Calculated properties

r2SCAN+D3(BJ) predicts that B1 cadmium selenide (biaxially strained by +2% in the (001) plane) has a cell volume per atom of 23.2 Å³/atom. In experiments on unstrained CdSe (P63mc), the volume is 28.05 Å³/atom (diffraction).
rVV10 gives HfSeTe (P3m1, trigonal) a cell volume per atom of 28.6 Å³/atom.